- monoclinic GdTa3O9 (P21/m): HSE06 calculated Eg 4.88 eV
- Na2TlCl3 (P-3m1): optB86b-vdW calculated Eg 3.29 eV
- LiSnI3 (R-3): HSE06 calculated Eg 3.07 eV
- monoclinic Li4CoTeO6 (C2): HSE06 calculated Eg 3.91 eV
- rhombohedral Mg2VSbO6 (R3): r²SCAN+U calculated Eg 1.64 eV
- rhombohedral Tl2Ca3I8 (R-3m): HSE06 calculated Eg 4.37 eV
- monoclinic Ag6Au3In (P21/m): r2SCAN calculated Eg 0.00 eV
- monoclinic AgAl3As2Te2 (Cm): HSE06 calculated Eg 0.87 eV
- monoclinic PdS2 (C2/c): HSE06 calculated Eg 1.07 eV; vs observed: PdS2 (Pbca): band gap 0.7 eV
- BeSnP2 (I-42d): HSE06+D3 calculated Eg 1.55 eV
- BiMg2O2(PO4) (Pnma): HSE06 calculated Eg 5.08 eV
- rhombohedral Sc2GeTe4 (R-3m): r2SCAN calculated Eg 0.96 eV